Task: estimate the r²SCAN result for gamma-trititanium pentoxide in C2/c, #15.
Answer: cell parameter a 10.09 angstrom, b-axis lattice constant 5.029 angstrom, unit-cell edge length c 7.199 angstrom and ∠(a, c) of the conventional cell 112.2 °
Experimentally, it has a = 10.115, b = 5.074, c = 7.182 Å (on the paper's own axes).

Q: What does HSE06 give for MgSnPAs in Cc, #9?
A: The cell parameter a is 8.469 angstrom, the b-axis lattice constant is 8.470 angstrom, the unit-cell edge length c is 7.191 angstrom, the density is 3.949 g/cm3, the mean nearest-neighbour distance is 2.546 angstrom and the ∠(a, c) of the conventional cell is 125.7 °.

Task: estimate the r²SCAN result for Br substituting for N in WC-type MoN in P-6m2 (12.5% Br).
Answer: cell parameter a 2.974 angstrom, unit-cell edge length c 2.921 angstrom, mean dopant-site bond length (CN = 6) 2.502 angstrom and volumetric strain based on volume per atom 11.07 %

Task: estimate the HSE06 result for a N-for-O substitution (NO) (site 3 of 3) in La₂CrO₆ in C2/c, #15 (1 in 24).
Answer: cell parameter a 14.38 angstrom, b-axis lattice constant 4.416 angstrom, unit-cell edge length c 8.518 angstrom, mean dopant-site bond length (CN = 5) 2.498 angstrom and volumetric strain based on volume per atom 0.646 %